Computed values

| crystal | space group | system | theory | remark | result | measured |
|---|---|---|---|---|---|---|
| SnPb2Se3 | P-3m1 | - | PET-OMat-S (machine-learned potential) | - | C44 37.44 GPa; ν_VRH 0.280; longitudinal wave velocity of the polycrystalline aggregate 3.213 km s⁻¹; polycrystalline shear wave velocity 1.775 km s⁻¹; θD from elastic constants 191.0 K | - |
| K | Im-3m | - | PW91 | - | C44 2.73 GPa; ν_VRH 0.345 | C44 = 1.9 GPa (cubic, single crystal, 298 K, adiabatic), Poisson's ratio = 0.35 (bcc, polycrystal, derived from measured elastic moduli) |
| Al4Te2SeS | P3m1 | - | SevenNet-0+D3(BJ) (machine-learned potential) | - | C44 9.15 GPa; ν_VRH 0.323 | - |
| wurtzite CdSe | P63mc | - | PBE+D4 | - | C44 11.41 GPa | C44 = 13.2 GPa |
| TaAs | I41md | - | rev-vdW-DF2 | - | C44 82.37 GPa | - |
| MoAl3 | I4/mmm | - | EAM (force field) | doubtful: it relaxed to a cell whose proportions differ from the given one's by over 8% | C44 25.68 GPa; ν_VRH 0.336 | - |
| HgAu5 | P3m1 | - | PET-OMAD-S (machine-learned potential) | - | C44 17.04 GPa; ν_VRH 0.446; longitudinal wave velocity of the polycrystalline aggregate 2.950 km s⁻¹; polycrystalline shear wave velocity 0.921 km s⁻¹; θD from elastic constants 120.2 K | - |
| GaIn2YN4 | I4/mmm | - | PET-OMAD-S (machine-learned potential) | - | C44 125.2 GPa; ν_VRH 0.250; longitudinal wave velocity of the polycrystalline aggregate 6.474 km s⁻¹; polycrystalline shear wave velocity 3.739 km s⁻¹; θD from elastic constants 534.3 K | - |
| Pd | Fm-3m | - | SCAN | - | C44 64.89 GPa; ν_VRH 0.401; longitudinal wave velocity of the polycrystalline aggregate 4.610 km s⁻¹; polycrystalline shear wave velocity 1.878 km s⁻¹; θD from elastic constants 258.0 K | C44 = 71.73 GPa (single crystal, 300 K), Poisson's ratio = 0.39 (296 K, annealed), longitudinal speed of sound = 4540 m/s (fcc, 293 K), transverse speed of sound = 1932 m/s, or 1.932 km/s (polycrystal, 293 K), Debye temperature = 267 K |
| PdIrFe2 | P4/mmm | - | MACE-MPA-0 (machine-learned potential) | not the ground state | C44 103.2 GPa; ν_VRH 0.288; longitudinal wave velocity of the polycrystalline aggregate 4.734 km s⁻¹; polycrystalline shear wave velocity 2.585 km s⁻¹; θD from elastic constants 358.1 K | - |
| Zn2SeTe | P3m1 | - | PET-MAD-S 1.6 (machine-learned potential) | - | C44 21.69 GPa | - |
| ZnHgSeTe | P3m1 | on the lattice of CdHgSeTe | PET-OMat-S (machine-learned potential) | - | C44 14.26 GPa; ν_VRH 0.271; longitudinal wave velocity of the polycrystalline aggregate 2.657 km s⁻¹; polycrystalline shear wave velocity 1.490 km s⁻¹; θD from elastic constants 153.2 K | - |
| Al4Se3S | P3m1 | using the Ga4Se3S cell parameters | PET-MAD-S 1.6+D3(BJ) (machine-learned potential) | - | C44 9.87 GPa | - |
| AgBaAs | P63/mmc | - | PBE+D3(BJ) | - | C44 30.42 GPa; ν_VRH 0.227; longitudinal wave velocity of the polycrystalline aggregate 3.806 km s⁻¹; polycrystalline shear wave velocity 2.263 km s⁻¹; θD from elastic constants 247.0 K | - |
| Hf5B4N | R-3m | - | MACE-MPA-0 (machine-learned potential) | - | C44 138.7 GPa; ν_VRH 0.271; longitudinal wave velocity of the polycrystalline aggregate 5.198 km s⁻¹; polycrystalline shear wave velocity 2.916 km s⁻¹; θD from elastic constants 403.1 K | - |
| MoNbN2 | P-3m1 | - | PET-MAD-S 1.6 (machine-learned potential) | - | C44 262.8 GPa; ν_VRH 0.234; longitudinal wave velocity of the polycrystalline aggregate 8.035 km s⁻¹; polycrystalline shear wave velocity 4.732 km s⁻¹; θD from elastic constants 714.8 K | - |